Formula	Space group	System	Method	Remark	Computed Eg^dir [eV]	experimental value
Sn₄S₇Se	P3m1, no. 156	+2.4% (0001) biaxial strain	HSE06@PBE	-	1.726	-
Nb2O5	P21/m	-	GLLB-SC	-	5.025	Nb2O5 (orthorhombic, Pbam): band gap = 3.5 eV
Ge₂SiN₄	Cc, no. 9	-	DFT (r2SCAN)	-	3.134	-
TiO2(B)	C2/m	-	hybrid DFT (HSE06)	-	4.498	TiO2 (anatase, I41/amd): smallest direct gap = 3.5 eV
2H-SiC	-	uniaxial [112̄0] strain of -0.5%	PBE0@PBE	-	5.743	unstrained SiC (cubic, F-43m): smallest direct gap = 6.0 eV (300 K)
Hg2SeTe	R3m	on the lattice of Cd2SeTe	B3LYP	doubtful: the k-mesh, or the interpolation on it, may be too coarse	0.352	-
HfSSe	P21/m	-1.6% uniaxial strain along [001]	hybrid DFT (HSE06)	-	1.388	-
ScCu₂InO₄	P2/m, no. 10	+1% (001) biaxial strain	mBJ	-	1.537	-
wurtzite LiBr	P6₃mc, no. 186	-4.5% axial strain along [11̄00] at fixed cross-section	DFT-PBEsol	-	4.920	unstrained LiBr (rock salt, Fm-3m): band gap = 7.6 eV (mostly low-temperature values)
InAl₅P₆	Cm, no. 8	using the InGa₅P₆ cell parameters	DFT (r2SCAN)	-	1.861	-
In₄P₃As	Cm, no. 8	+1% (010) biaxial strain	HSE06@PBE	-	0.860	-
InGaO3	R-3	-0.8% biaxial strain in the (0001) plane	HSE06@PBE	-	3.523	unstrained InGaO3 (β-Ga2O3 type, C2/m): band gap = 3.3 eV (approximate)
rocksalt PbTe	Fm3̄m, no. 225	uniaxial [001] strain of +1%	GW (G₀W₀@PBE)	-	1.167	unstrained PbTe (rocksalt, Fm-3m): smallest direct gap = 0.32 eV (300 K)
CuAu-ordered Ga₂SbAs	P4̄m2, no. 115	+0.5% (001) biaxial strain	hybrid DFT (HSE06)	-	0.368	unstrained GaAs0.5Sb0.5 (alloy, F-43m): band gap = 0.81 eV
Ta₂O₅	Cmcm, no. 63	-	hybrid DFT (HSE06)	-	4.669	Ta2O5 (Amm2): band gap = 4.0 eV (powder, diffuse reflectance)
omeiite (OsAs₂)	-	-	B3LYP	-	1.959	-
MoO3	-	sheet, +2% biaxial strain in its plane	TPSS	-	2.927	-
AlN	P6₃/mmc, no. 194	-	GW (G₀W₀@PBE)	-	6.775	AlN (F-43m): smallest direct gap = 5.93 eV (film, spectroscopic ellipsometry)
CuPt-ordered Ga₂PAs	-	-	DFT-PBE	-	1.018	GaP0.5As0.5 (alloy, F-43m): smallest direct gap = 2.04 eV (polycrystal, 1e+17 carriers per cm³, 300 K, electroreflectance)
Pb₂ZrTiO₆	R3m, no. 160	-	DFT (r2SCAN)	-	3.123	-
rhombohedral double perovskite Ba₂BiTaO₆	-	-3% (101̄0) biaxial strain	DFT-PBEsol	-	2.042	Ba2BiTaO6 (R-3): band gap = 3.2 eV (film, 40 nm, optical absorption)
In2Al3N5	R-3m	+2.4% biaxial strain in the (0001) plane	DFT (LDA)	-	1.944	-
cubic Li₂S	-	-1% (001) biaxial strain	HSE06@PBE	-	5.475	-
AgAlSeTe	Cc	-1.2% biaxial strain in the (001) plane	HSE06@PBE	-	1.938	-
B20 RuGe	-	under 6 GPa	DFT-PBEsol	-	0.256	RuGe (B20 cubic, P213) at ambient pressure: band gap = 0.15 eV (ceramic, electrical resistivity)
zinc-blende GaAs	F-43m	-	GW (G₀W₀@PBE)	-	1.313	band gap = 1.42 eV (cubic, direct)
1T-SnSe₂	-	+2% axial strain along [11̄00] at fixed cross-section	HSE06@PBE	-	1.271	unstrained SnSe2 (CdI2 type (C6), P-3m1): smallest direct gap = 1.62 eV (direct transition, optical absorption)
Al6TeS2Se3	-	sheet	HSE06@PBE	-	2.759	-
post-perovskite Ga₂O₃	-	-	PBEsol+D3	-	1.459	Ga2O3 (β, monoclinic, C2/m): smallest direct gap = 4.76 eV
BiSbO₄	Cmmm, no. 65	+2.4% axial strain along [010] at fixed cross-section	GW (G₀W₀@PBE)	-	2.754	-
CdSn₅O₆	Cm, no. 8	uniaxial [100] strain of -1.5%	rVV10	-	1.258	-
SnSi₂O₆	C2, no. 5	+2.4% (100) biaxial strain	HSE06@PBE	-	5.381	-